Computed values

GGA-PBEsol predicts that Sn₂Ge₅Si in Pm (+4.5% uniaxial strain along [100]) has a longest distance from Ge to its first shell of neighbours of 2.670 Å and a mean transverse strain of -0.965 %.

HSE06@PBE predicts that alpha-quartz-type GaAsO₄ in P3₁21 (+1.6% biaxial strain in the (10-10) plane) has a theoretical band gap of 5.09 eV.

HSE06@PBE gives a nanosheet of Bi₂Sb₄Se₆Te₃ (-1.2% biaxial strain in its plane) an ionization energy of 5.79 eV.

GGA-PBEsol predicts that CdZnS₂ in P3m1 (-1.2% uniaxial strain along [0001]) has a mean transverse strain of 0.381 %.

HSE06@PBE predicts that In₃GaAl₂N₆ in Cm (+2% biaxial strain in the (100) plane) has a theoretical smallest direct gap of 1.727 eV.

HSE03 gives Be₂BVO₆ in R3 a theoretical band gap of 4.20 eV.

PBE+D3(BJ) predicts that VTaSe₄ in P6̄m2 has a density of states within about 0.2 eV of the Fermi level of 0.627 states/eV per atom, a spin polarisation near the Fermi level of -22.63 % and a largest spin moment on one atom of 0.829 μB.

GGA-PBE gives Pd₄GeSi in P6̄m2 a density of 9.799 g/cm³, a mean distance to the nearest neighbour of 2.571 Å, a lattice constant a of 4.259 Å, a lattice constant c of 5.680 Å and a mean distance from the Pd site to its first shell of neighbours of 2.794 Å.

DFT-LDA gives CoAuAl₃ in P3m1 (+1% uniaxial strain along [0001]) a volume of 14.8 Å³/atom.

MACE-MPA-0+D3(BJ) (machine-learned potential) predicts that Al₃GaS₆ in R3 has a shear modulus (Hill average) of 43.13 GPa, a Young's modulus (Hill average) of 113.5 GPa, an elastic constant C11 of 171.5 GPa, an elastic constant C12 of 80.62 GPa, an elastic constant C13 of 62.05 GPa and an elastic constant C33 of 174.4 GPa.

r²SCAN gives La₃AlO₆ in P3m1 (remark: doubtful: it includes the strain energy of another functional's geometry) a formation energy of -3.30 eV/atom.

GGA-PBEsol gives HfSnO₄ in P2₁/c (+2% uniaxial strain along [001]) a volume of 12.4 Å³/atom.

MACE-MPA-0 (machine-learned potential) predicts that calcite-type InBO₃ has a volume of 10.9 Å³/atom. Experimentally, it has a volume of 10.36 Å³/atom (296 K, diffraction).

GFN1-xTB (tight binding) gives Ti₃VC₂N₂ in R3m (-4.5% biaxial strain in the (0001) plane, other dimensions held) an energy relative to the unstrained cell of 74.21 meV/atom and a mean in-plane stress, positive in tension of -33.32 GPa.

MACE-MPA-0 (machine-learned potential) predicts that Co₃NiSi₈ in Cmmm (-1% uniaxial strain along [010]) has an energy relative to the unstrained cell of 0.444 meV/atom and a uniaxial stress, positive in tension of -1.108 GPa.

HSE06@PBE predicts that GaAl₂N₃ in Cm (-1.2% uniaxial strain along [100]) has a theoretical smallest direct gap of 4.511 eV. In the lab, GaAl2N3 (alloy, P63mc) shows a band gap of 4.87 eV (film, optical transmittance and reflectance).

PBEsol+SOC predicts that LaAlGe in P6̄m2 (on the lattice of LaGaGe) has a mean Fermi velocity of 3.656 10⁵ m/s.

SevenNet-0 (machine-learned potential) predicts that Co₃Cu₄Ga in P3m1 has a formation energy of 0.08 eV/atom.

MACE-MPA-0 (machine-learned potential) predicts that AgBiS₂ in R3̄m has a volume of 22.7 Å³/atom. When AgBiS2 (P-3m1) is measured, the volume is 22.79 Å³/atom (diffraction).

DFT-LDA predicts that La₂HgGeO₆ in P4/mmm (remark: doubtful: it includes the strain energy of another functional's geometry) has a formation energy of -2.21 eV/atom.

GGA-PBE gives TbN in Fm3̄m (-1.6% uniaxial strain along [111]) a net magnetic moment of 3.03 μB/atom. When unstrained TbN (Fm-3m) is measured, the saturation moment per atom is 3.15 μB (0 K).

DFT-LDA gives a nanosheet of ZrS₂ a theoretical smallest direct gap of 1.579 eV.

PET-OMAD-S (machine-learned potential) gives Ru5Pt in P-6m2 an elastic constant C44 of 125.2 GPa.

DFT-LDA gives PbSrZr₂O₆ in Cmmm (remark: doubtful: it includes the strain energy of another functional's geometry) a formation energy of -3.22 eV/atom.

DFT-LDA gives In₃Ga₂Al₂P₇ in R3m (+1.2% biaxial strain in the (10-10) plane) a lattice constant a of 3.942 Å, a lattice constant c of 68.85 Å, a density of 4.017 g/cm³, a mean distance to the nearest neighbour of 2.392 Å, a shortest distance from Al to its first shell of neighbours of 2.358 Å and a longest distance from Al to its first shell of neighbours of 2.413 Å.

GGA-PBE predicts that CrNbN₂ in P3m1 has a net magnetic moment of 0.35 μB/atom.

r²SCAN gives HfWTi2O8 in Imm2 (-0.8% uniaxial strain along [010]) (remark: doubtful: the average over energy may be far from the value at the Fermi level itself, and can even change the other way) a density of states within about 0.4 eV of the Fermi level of 0.282 states/eV per atom and a spin polarisation near the Fermi level of 73.31 %.

RPBE predicts that InBAsSb in R3m (at 1 GPa) has a density of states within about 0.2 eV of the Fermi level of 0.392 states/eV per atom.

rev-vdW-DF2 gives Hf₂TiS₆ in C2/m a volume of 20.9 Å³/atom.

PBE+D3(BJ) predicts that Mo2PTe2 in R-3m has a volume of 20.9 Å³/atom.

GGA-PBEsol gives Sc₃InN₄ in C2/m (-1% biaxial strain in the (001) plane) a longest distance from Sc to its first shell of neighbours of 2.283 Å and a strain normal to the (001) plane of 0.549 %.

SevenNet-0 (machine-learned potential) predicts that SrTi₂HfO₆ in Imm2 (remark: without LO-TO splitting) has a highest zone-center phonon frequency of 575 cm-1.